Computed values

compound; symmetry; case; measured; method; remark; result
Sn2Cu2Pd(11-20) surface; P-6m2; 8.8 Å film; -; vdW-DF-cx; -; WF 4.67 eV
In2AlBSb4; Pmm2; Zn substituting for In, 1 in 8; -; rev-vdW-DF2; -; calculated energy separation between the highest filled and lowest empty states 0.000 eV
Au2Rb2SeTe(010) surface; Amm2; 7.0 Å film; -; HSEsol; doubtful: the cells may differ in a second way, such as a distortion that only some of them made, so their differences needn't come from the stated change; calculated bandgap 2.54 eV
CrCuSr2O3S(100) surface; P4/nmm; 9.7 Å film; -; sX-LDA; -; electron affinity χ 2.15 eV
AcOH(110) surface; F-43m; 6.2 Å film; -; SCAN; -; calculated lowest direct band-gap energy E_dir 3.513 eV
Ta4SiC2; Cmcm; neutral H(i) center, 42-atom cell, from the pure elements; -; r2SCAN-L; doubtful: it includes the strain energy of another functional's geometry; defect formation energy 0.41 eV
WRh3; P63/mmc; Pd substituting for Rh, 1 in 18; -; r2SCAN+SOC; doubtful: it includes the strain energy of another functional's geometry; substitution energy 0.55 eV
CaSrSb2O2Se3; Cm; -; -; SCAN; -; volume per atom 22.9 Å3/atom
Mo11HfGe4; Cc; far pair; -; r²SCAN; -; minimum distance between the two hafnium atoms 4.646 Å
Ni3La2Si2; -; (001)-cut slab, about 12 Å thick (on the ordered crystal's own axes), with Pt for the outermost Ni; -; GGA-PBEsol; -; "average nearest-neighbor distance 2.522 Å; separation of the outermost nuclei along the surface normal 10.86 Å; substituent–host nearest-neighbor distance in the film 2.355 Å"
SrRuO3; I4/mcm; -; SrRuO3 (Pnma): ordered moment = 1.4 μB (for Ru, neutron powder diffraction); GGA-PBEsol; -; "N(E) within ~0.4 eV of E_F 0.565 states/eV per atom; spin polarisation near the Fermi level -15.84 %; maximum spin magnetic moment on a single atom 1.126 Bohr magnetons"
TeAsI; P2_1/m; -; -; MACE-MPA-0+D3(BJ) (machine-learned potential); -; volume per atom 32.0 Å3/atom
CaBe2Ge2-type Pd2SrSb2(100) surface; -; 13.9 Å film; -; r²SCAN; -; "average nearest-neighbor distance 2.770 Å; slab thickness d between the centres of the outermost atoms 12.16 Å; separation of the closest pair of atoms 2.592 Å"
permingeatite (Cu3SbSe4); -; -; -; r2SCAN+D3(BJ)-ATM; -; N(E) within ~0.4 eV of E_F 0.323 states/eV per atom
Mg5Cu4Zn; P4/mmm; -; -; GGA-PBEsol; without LO-TO splitting; highest phonon wavenumber at q = 0 (without LO–TO splitting) 282 1/cm
V3C2Si; P6_3/mmc; As(Si) center, 1 in 8; -; mBEEF; -; N(E) within ~0.4 eV of E_F 0.678 states/eV per atom
Sn3Yb(111) surface; Pm-3m; 5.3 Å film; -; r2SCAN+D3(BJ); doubtful: it includes the strain energy of another functional's geometry; surface energy per unit area 0.72 J/m²
Cu3Ni2Co; Pm; -; -; r²SCAN; -; net magnetization 0.47 μB/atom
GaZn3Au4Ba2; P-4m2; neutral V(Zn) center (4-fold site), 30-atom cell; -; r²SCAN; -; N(E) within ~0.4 eV of E_F 0.466 states/eV per atom
ZnFrAs; P6_3/mmc; -; -; r²SCAN; -; "lattice constant a 4.261 Å; lattice parameter c 12.13 Å"
ThOHCl; R-3m; -; -; DD-r2SCANH; -; "calculated largest gap near E_F 6.208 eV; calculated energy separation between the highest filled and lowest empty states 6.208 eV"
In5As2Sb3(100) surface; C2/m; 11.9 Å film; -; MACE-MPA-0 (machine-learned potential); doubtful: the cells may differ in a second way, such as a distortion that only some of them made, so their differences needn't come from the stated change; surface energy per unit area 0.35 J/m²
BaCuSe2; -; (001) film, about 9 Å thick (on the ordered crystal's own axes), with Te for the outermost Se; -; HISS; -; N(E) within ~0.2 eV of E_F 0.244 states/eV per atom
CaPd2Sn; -; (001) film, about 11 Å thick (on the ordered crystal's own axes), with Mg for the outermost Ca; -; HSE; -; WF 3.98 eV